Simulation summary

formula & symmetry & system & method & remark & result & measured \\
\hline
CdSiCl$_{6}$ & R$\bar{3}$ & - & DFT-r2SCAN & - & static dielectric constant 11.6 & - \\
Mn2CoZn & P4mm & +1.5% biaxial strain in the (100) plane & DFT-PBEsol & doubtful & net magnetic moment 0.36 μB/atom & - \\
LaCu$_{3}$Al$_{2}$ & P6/mmm & - & DFT-HSE06 & - & formation energy -0.32 eV/atom & - \\
KAuSe & Cmcm & - & DFT-PBEsol & - & volume 28.9 Å³/atom & volume = 29.27 Å³/atom (diffraction) \\
Sn$_{4}$PbSe$_{5}$ & I4/m & at 2 GPa & DFT-PBEsol & - & lattice constant a 9.360 Å; lattice constant c 5.914 Å; density 6.903 g/cm³; mean distance to the nearest neighbour 2.933 Å; shortest distance from Sn to its first shell of neighbours 2.927 Å; longest distance from Sn to its first shell of neighbours 2.963 Å & - \\
orthorhombic Li1 N1 O2 & No. 44 & - & mBJ & - & computed smallest direct gap 4.268 eV & - \\
YPd2Al3 & P6/mmm & +1.5% biaxial strain in the (10-10) plane & DFT-HSE06 & - & lowest optical phonon at the zone centre (negative if imaginary) 121.2 cm⁻¹ & - \\
InGa$_{4}$AlNSb$_{5}$ & Cm & - & LAK & - & density of states within about 0.4 eV of the Fermi level 0.115 states/eV per atom & - \\
Ca2ZnO3 & P21/m & - & rigid-ion Morse (force field) & - & volume 12.1 Å³/atom & - \\
CuAgCdGeS$_{2}$Te$_{2}$ & P1 & - & DFT-HSE06 & - & formation energy -0.37 eV/atom & - \\
Ge$_{3}$Si$_{2}$ & R$\bar{3}$m & +1.5% biaxial strain in the (0001) plane & Tersoff (force field) & without LO-TO splitting & highest zone-center phonon frequency 480 cm-1 & - \\
In$_{5}$As$_{4}$Sb & I$\bar{4}$m2 & - & PET-OMAD-S+D3(BJ) (machine-learned potential) & - & formation energy -0.09 eV/atom & - \\
HgZnSSe & P6$_{3}$mc & - & DFT-r2SCAN & - & volume 24.3 Å³/atom & - \\
HfCu$_{2}$ & P6/mmm & - & DFT-HSE06 & without LO-TO splitting & highest zone-center phonon frequency 226 cm-1 & - \\
Ba4InGa5Si2 & Imm2 & - & DFT-PBEsol & - & volume 27.8 Å³/atom & - \\
RbBeP & P$\bar{6}$m2 & - & DFT-HSE06 & - & elastic Debye temperature 388.8 K & - \\
LiTiRhPb & F$\bar{4}$3m & at 2.5 GPa & DFT-HSE06 & - & computed smallest direct gap 2.037 eV & - \\
Ra$_{2}$AsI & R$\bar{3}$m & -1% uniaxial strain along [11-20] & PET-MAD-S 1.6 (machine-learned potential) & - & energy relative to the unstrained cell 0.423 meV/atom; uniaxial stress, positive in tension -0.264 GPa & - \\
Ti$_{5}$Pd & P4/mmm & - & DFT-HSE06 & - & bulk modulus 134 GPa & - \\
Zr$_{2}$WN$_{3}$ & P$\bar{3}$m1 & - & DFT (LDA) & - & computed band gap 0.00 eV & - \\
Zr$_{2}$Ru$_{3}$In & P4/mmm & - & TM & - & formation energy -0.51 eV/atom & - \\
Li$_{3}$Sc$_{3}$Ag$_{3}$Al$_{2}$Ga & Imm2 & - & DFT-PBEsol & - & transverse speed of sound in a polycrystal 3.163 km/s; elastic Debye temperature 411.6 K & - \\
PdCu$_{2}$Sn$_{2}$ & P$\bar{6}$m2 & - & DFT-HSE06 & doubtful: it includes the strain energy of another functional's geometry & formation energy -0.22 eV/atom & - \\
LaTi$_{3}$ & P$\bar{6}$m2 & - & vdW-DF2 & - & density of states within about 0.2 eV of the Fermi level 1.494 states/eV per atom & - \\
CaSnO3 & R-3 & -1% uniaxial strain along [11-20] & CAM-B3LYP & - & computed band gap 8.00 eV & unstrained CaSnO3 (R-3): band gap = 4.4 eV (powder, optical absorption) \\
SrNbOsGa & F-43m & - & CAM-B3LYP & - & volume 18.2 Å³/atom & - \\
V4W & R-3m & - & r²SCAN+SOC & - & volume 13.8 Å³/atom & - \\
SiGe$_{9}$ & Cm & - & DFT-PBEsol & doubtful: the gap is so narrow that the bands may be inverted & mean electron effective mass 0.11 m_e & - \\
InGa6As5Sb2 & Imm2 & -1% biaxial strain in the (001) plane & DFT-r2SCAN & - & lattice constant a 4.102 Å; lattice constant b 4.110 Å; lattice constant c 41.40 Å; density 5.478 g/cm³; mean distance to the nearest neighbour 2.511 Å; shortest distance from As to its first shell of neighbours 2.470 Å & - \\
Cd$_{5}$ZnSSe$_{5}$ & R3 & -0.5% biaxial strain in the (0001) plane & DFT-r2SCAN & - & computed band gap 1.28 eV & - \\
Ta3NbTi2C6 & P3m1 & - & DFT-HSE06 & - & density of states within about 0.4 eV of the Fermi level 0.243 states/eV per atom & - \\
W$_{2}$IrCo & P4/mmm & - & DFT (LDA) & without LO-TO splitting & highest zone-center phonon frequency 263 cm-1 & - \\